First-principles data

Q: What does GGA-PBEsol give for BaSrLaRuO6 [R3] (+1.5% [11-20] uniaxial strain) (remark: not the ground state; without LO-TO splitting)?
A: The ω_max(Γ) is 714 1/cm.

Task: estimate the PET-OMat-S (machine-learned potential) result for Y2IrSi [Amm2] (remark: without LO-TO splitting).
Answer: ω_max(Γ) 313 1/cm

Task: estimate the r²SCAN result for BaPb2V6O18 [C2] (+4.5% shear strain between [001] and [010]) (remark: without LO-TO splitting).
Answer: ω_max(Γ) 984 1/cm

Q: What does PET-OMAD-S (machine-learned potential) give for BiSeO [I4/mmm] (remark: without LO-TO splitting)?
A: The ω_max(Γ) is 381 1/cm.

Q: What does LDA give for BeCd2SeTe2 [P3m1] (remark: without LO-TO splitting)?
A: The ω_max(Γ) is 483 1/cm.

Q: What does GGA-PBEsol give for ZrNbVN3 [Cm] (remark: without LO-TO splitting)?
A: The ω_max(Γ) is 654 1/cm.

Q: What does GGA-PBEsol give for CrPt [P4/mmm] (remark: not the ground state; without LO-TO splitting)?
A: The ω_max(Γ) is 220 1/cm.

Task: estimate the PET-OMat-S (machine-learned potential) result for Ca2Ni3 [P-3m1] (remark: without LO-TO splitting).
Answer: ω_max(Γ) 281 1/cm

Task: estimate the PET-OMat-S (machine-learned potential) result for V2AlC (vanadium aluminium carbide) [R3m] (remark: without LO-TO splitting).
Answer: ω_max(Γ) 698 1/cm

When NiWO4 (P2/c) is measured, the highest zone-centre phonon is 892 cm⁻¹ (monoclinic wolframite, single crystal, 300 K, polarized Raman scattering).
Q: What does r²SCAN give for wolframite-type nickel tungsten oxide (remark: not the ground state; without LO-TO splitting)?
A: The ω_max(Γ) is 876 1/cm.

Task: estimate the GGA-PBEsol result for In6ZnGeN8 [P-42m] (remark: without LO-TO splitting).
Answer: ω_max(Γ) 654 1/cm

When Co2MnGa (Fm-3m) is measured, the highest zone-centre phonon is 260 cm⁻¹ (film, room-temperature infrared reflectance and transmittance).
Task: estimate the MACE-MPA-0 (machine-learned potential) result for Heusler Co2MnGa [Fm-3m] (+0.8% uniaxial strain along [110]) (remark: without LO-TO splitting).
Answer: ω_max(Γ) 223 1/cm

Q: What does r²SCAN give for Sr2CaSnTe2Se2 [P2/m] (+1.2% [001]/[010] shear strain) (remark: without LO-TO splitting)?
A: The ω_max(Γ) is 211 1/cm.

Task: estimate the HSE result for Zr2AuCu [P4/mmm] (remark: without LO-TO splitting).
Answer: ω_max(Γ) 198 1/cm

Q: What does BEEF-vdW give for Nb3Rh [Fm-3m] (remark: without LO-TO splitting)?
A: The ω_max(Γ) is 221 1/cm.

Task: estimate the r²SCAN result for Sr2Ir2AlSi [P4mm] (remark: without LO-TO splitting).
Answer: ω_max(Γ) 356 1/cm

Q: What does PET-MAD-S 1.6 (machine-learned potential) give for Zr2RuHg [P4/mmm] (keeping the Zr2RuZn lattice) (remark: without LO-TO splitting)?
A: The ω_max(Γ) is 212 1/cm.

Q: What does HSE give for RbLiWO4 [I-4] (remark: without LO-TO splitting)?
A: The ω_max(Γ) is 986 1/cm.

Task: estimate the r²SCAN result for Tl2ThSnS4 [P2/m] (remark: without LO-TO splitting).
Answer: ω_max(Γ) 287 1/cm

Task: estimate the GGA-PBEsol result for WMnNiAl [F-43m] (+1.5% [001]/[110] shear strain) (remark: without LO-TO splitting).
Answer: ω_max(Γ) 339 1/cm

Q: What does MACE-MPA-0+D3(BJ) (machine-learned potential) give for LuSbBr6 [C2] (remark: without LO-TO splitting)?
A: The ω_max(Γ) is 190 1/cm.

Q: What does r²SCAN+D3(BJ) give for BiSbSTe2 [Cm] (-2% [010] uniaxial strain) (remark: without LO-TO splitting)?
A: The ω_max(Γ) is 227 1/cm.

Task: estimate the r²SCAN result for CaTiN2 [I-42d] (remark: without LO-TO splitting).
Answer: ω_max(Γ) 810 1/cm

Q: What does GFN1-xTB (tight binding) give for InAl2PAs2 [I-4m2] (remark: without LO-TO splitting)?
A: The ω_max(Γ) is 396 1/cm.